Ga5P2As2Sb [R3m], (11-20) surface, 6.1 Å film | DFT-LDA | electron affinity 4.88 eV
stishovite (silicon dioxide), (001) slab, 12.1 Å film | DFT-LDA | electron affinity 4.32 eV [measured: SiO2 (phase not stated): electron affinity 0.9 eV]
(100) orthorhombic ordered GaAs0.8Sb0.2 surface [#44], 8.2 Å film | GGA-PBE | electron affinity 3.76 eV
(110) tetragonal magnesium tungsten oxide surface [#141], 9.5 Å film | GGA-PBEsol | electron affinity 3.37 eV
(100) β-gallia surface [#12], 11.9 Å film | GGA-PBEsol | electron affinity 4.88 eV [measured: electron affinity 4 eV (single crystal, (100) face, photoemission spectroscopy)]
(11-20) indium(III) nitride surface, 7.1 Å film | DFT-LDA | electron affinity 5.01 eV [measured: InN (P63mc): electron affinity 5.8 eV (approximate value)]
(100) orthorhombic MgCdHg3S5 surface [#44], 8.3 Å film | r2SCAN+D4 | electron affinity 4.56 eV
(010) monoclinic ordered Ga0.5Al0.5As surface [#8], 10.1 Å film | MS2 | electron affinity 4.42 eV
(110) cubic rubidium bromide surface [#221], 22.4 Å film | r2SCAN meta-GGA | electron affinity 0.75 eV
(100) orthorhombic ordered GaP0.5Sb0.5 surface [#31], 6.2 Å film | GGA-PBEsol | electron affinity 4.63 eV
(010) monoclinic AlB2N3 surface [#8], 6.6 Å film | GGA-PBE | electron affinity 2.84 eV
GeSiO4 [C2221], (110) surface, 10.2 Å film | GGA-PBE | electron affinity 4.41 eV